DFT results

r²SCANh gives BaTi$_5$O$_{11}$ in P2$_1$/c an ion-clamped dielectric constant of 5.07, a frequency of the lowest Γ-point optical mode of 57 1/cm and a highest zone-centre phonon wavenumber with the longitudinal-optical (LO) correction of 884 1/cm. DFT-r2SCAN gives TiWSe in P4/nmm a shear elastic modulus of 47 GPa and a tensile modulus of 115 GPa. r²SCAN+rVV10 predicts that Ca$_3$N in P6$_3$/mcm has a reflectance contrast between polarisations at 1064 nm of 15 points. DFT-r2SCAN gives the (10-13) surface of MoIr3 in P63/mmc a surface energy per unit area of 3.08 J m⁻². HSE06 with spin-orbit coupling where it matters, averaged at 300 K, over all directions predicts that alpha-B$_2$O$_3$ in P3$_1$21 has an average hole effective mass (HSE06) of 9.84 mₑ. DFT-r2SCAN predicts that ScMg$_3$Rh$_4$ in R-3m has a net magnetization of 0.00 μ_B/atom. Meep, on r²SCAN+rVV10 with the gap of HSE06 predicts that Bi$_3$O$_2$S$_3$ in I4/mmm has a wire-grid PER at 248 nm of 42.7 dB and a wire-grid transmission for the passed polarisation at 248 nm of 40 %. DFT-HSE06 gives Mg$_4$GeN$_4$ in P-1 a computed band gap E$_g$ of 2.68 eV. r²SCAN+rVV10 predicts that alpha-GeSe in Pnma has a shear elastic modulus of 20 GPa and a tensile modulus of 49 GPa. r²SCAN, for the best-conducting or the mean polarisation gives Ni3Sn-type Ti$_3$In (remark: above a zero of ε1 at 0.11 eV that is too damped to count) an energy of the lowest-lying plasmon mode for the most conducting or the mean polarization of 14.44 eV. r²SCAN's bands fitted to HSE06's (with spin-orbit coupling) gives La$_2$MgNiO$_6$ in R-3 an electronic band gap used (HSE06 hybrid functional, spin-orbit effects included) of 2.66 eV. DFT-HSE06 predicts that ordered Mg$_{0.5}$Zn$_{0.5}$O in Pmc2$_1$ has a computed minimum vertical gap between the valence and conduction bands of 3.86 eV. Experimentally, Mg0.5Zn0.5O (alloy, P63mc) has a band gap of 4.5 eV (film). DFT-r2SCAN predicts that SrNiO$_3$ in Pm-3m has a volume per atom of 10.9 Å³/atom. DFT-r2SCAN gives the (001) surface of Gd$_5$Te$_7$ in C2/m a surface energy per unit area of 0.38 J m⁻². r²SCANh gives La3AlO6 in Cmc21 a net magnetization of 0.00 μ_B/atom. Meep, on r²SCAN with the gap of HSE06 gives BaBi$_2$Nb$_2$O$_9$ in Fmm2 a wire-grid PER at 248 nm of 6.2 dB and a wire-grid transmission for the passed polarisation at 248 nm of 76 %. Boltzmann equation in r²SCAN gives Ag$_2$MgGeTe$_4$ in I-42m a r2SCAN BTE coherent share of κ$_{lat}$ at room temperature of 8.66 %, a κ$_L$,max/κ$_L$,min at room temperature (r2SCAN, BTE) of 1.41, a κ$_{lat}$ along the lowest-conductivity axis (T = 300 K, BTE, r²SCAN) of 0.88 W/(m·K), a mean relative phonon linewidth at room temperature (BTE, r2SCAN) of 4.30 % and a r2SCAN BTE lattice thermal conductivity at room temperature, averaged over x, y and z of 1.12 W/(m·K). DFT-r2SCAN gives Y$_5$Ge$_2$O$_{12}$ in C2/m a net magnetization of 0.05 μ_B/atom. DFT-PBEsol gives the (100) surface of Ta$_2$NiAs in P2$_1$/m (without spin polarization) a surface energy per unit area of 2.02 J m⁻². r²SCAN+D4 predicts that La4Rh2Br3 in R-3m (temperature: 300) has a 4-phonon to total scattering rate ratio for heat-carrying modes (phonon BTE, r2SCAN, 300 K) of 10.6 % and a mean free path above which phonons carry half of the heat at room temperature (Boltzmann transport, r²SCAN) of 9.8 nm. HSE06+D3 gives Ca$_2$TeI$_2$ in R-3m a net magnetization of 0.00 μ_B/atom. DFT-r2SCAN gives Tb$_3$P$_2$S in Immm (remark: 4f moments left out) a net magnetization of 0.00 μ_B/atom. r²SCAN+rVV10 predicts that RbCeCuSe$_3$ in Cmcm has a ΔE$_f$ of -1.47 eV atom⁻¹. DFT-r2SCAN gives WNi$_4$ in I4/m an intermediate-to-maximum principal plasma frequency ratio of 0.76, a solar absorptance of a flat surface of 38 %, a light transmittance τ$_v$ of a layer of thickness 200 nm under daylight illumination of 0.00 %, a −Re(ε)/Im(ε) at a wavelength of 555 nm of 0.00, a reflectance at 555 nm of 62 % and a reflectance contrast between polarisations at 555 nm of 3 points.